First-principles data

CaZrGe2O7 [C2]
functional: r²SCAN
longitudinal piezoelectric e constant maximised over direction: 2.00 C/m2
absolute hydrostatic piezoelectric constant dh: 2.1 pC/N

antifluorite lithium sulfide
functional: r²SCAN
remark: without LO-TO splitting
highest Γ-point phonon frequency: 384 cm⁻¹
experiment: highest zone-centre phonon = 373 cm⁻¹ (powder, Raman spectroscopy)

MgHg2S3 [Cmc21], for T = 300 K
functional: r²SCAN+rVV10
median mean free path (MFP) of heat-conducting phonons: 21 nm
v_median of heat-carrying phonons: 1.3 km/s
median τph (heat carriers): 13 ps

tin sesquioxide (Sn2O3) [R-3]
functional: r²SCAN+rVV10 and r²SCAN
frequency ω of the strongest infrared-active mode: 466 cm⁻¹
absolute infrared intensity of the most intense band: 1387 km/mol
infrared intensity sum: 3879 km/mol
maximum polar-mode LO frequency ωLO: 659 cm⁻¹

half-Heusler MgNiSb [F-43m]
functional: PBEsol with spin–orbit coupling
ħΩ_p: 5.8 eV
r.m.s. band velocity at the Fermi level: 0.69 ×10⁶ m/s
electron–phonon coupling-weighted log-average phonon energy ħω_log: 17 meV
coupling-weighted RMS phonon energy: 20 meV
EPC constant λ × second moment of the phonon energy ⟨ω²⟩: 110 meV²
λ-weighted median phonon energy: 19 meV

Ba2ScGaO5 [Imma], for T = 600 K
functional: r²SCAN
cubic anharmonic force as a percentage of the harmonic force at classical thermal displacements: 24
100 × τ_4ph⁻¹/τ_total⁻¹ for heat-carrying modes: 22
coherence contribution to lattice thermal conductivity in percent: 33

Na3LiWO5 [P-1], for T = 300 K
functional: r²SCAN
intragrain lattice thermal conductivity along a for a grain size of 100 nm: 2.2 W m⁻¹ K⁻¹
phonon thermal conductivity in the b direction inside one 100 nm grain: 2.2 W m⁻¹ K⁻¹
κL ∥ c (within one 100 nm grain): 1.6 W m⁻¹ K⁻¹

HgBeTe2 [Cm]
functional: r²SCAN with spin–orbit coupling
remark: The undoped crystal's own electrons and holes change the coefficient by 10 μV/K or more up to 10¹⁸ per cm³ at 900 K, and the second set's often at heavier doping and lower temperature too. Those values hang on the gap, and on giving electrons and holes the same relaxation time. r2SCAN usually makes a gap too narrow. HSE06 gives these bands a gap of 1.37 eV
intrinsic conductivity per unit relaxation time (σ/τ) at T = 600 K: 0.00031 ×10¹⁸ per Ω m s
intrinsic conductivity per unit relaxation time (σ/τ) at T = 900 K: 0.016 ×10¹⁸ per Ω m s

Ta2Ru3Sn2 [R3m]
functional: HSE06 with spin–orbit coupling
intrinsic conductivity per unit relaxation time (σ/τ) at T = 600 K: 0.0018 ×10¹⁸ per Ω m s
intrinsic conductivity per unit relaxation time (σ/τ) at T = 900 K: 0.053 ×10¹⁸ per Ω m s

GaZrMoO6 [P42nm]
functional: r²SCAN+U
remark: without LO-TO splitting
highest Γ-point phonon frequency: 818 cm⁻¹

Rb2KRhF6 [Fm-3m], valence-band holes
functional: HSE06 with spin–orbit coupling
remark: The holes are so heavy that they may hop rather than move in bands, which the calculation assumes
Seebeck coefficient S at T = 300 K and doping concentration 1e+18 cm⁻³: 820 μV/K
Seebeck coefficient S at T = 300 K and doping concentration 1e+19 cm⁻³: 621 μV/K
Seebeck coefficient S at T = 300 K and doping concentration 1e+20 cm⁻³: 422 μV/K
Seebeck coefficient S at T = 300 K and doping concentration 1e+21 cm⁻³: 218 μV/K

CaGaSbO5 [C2/c]
functional: r²SCAN
frequency ω of the strongest infrared-active mode: 710 cm⁻¹
absolute infrared intensity of the most intense band: 852 km/mol
infrared intensity sum: 5374 km/mol
maximum polar-mode LO frequency ωLO: 815 cm⁻¹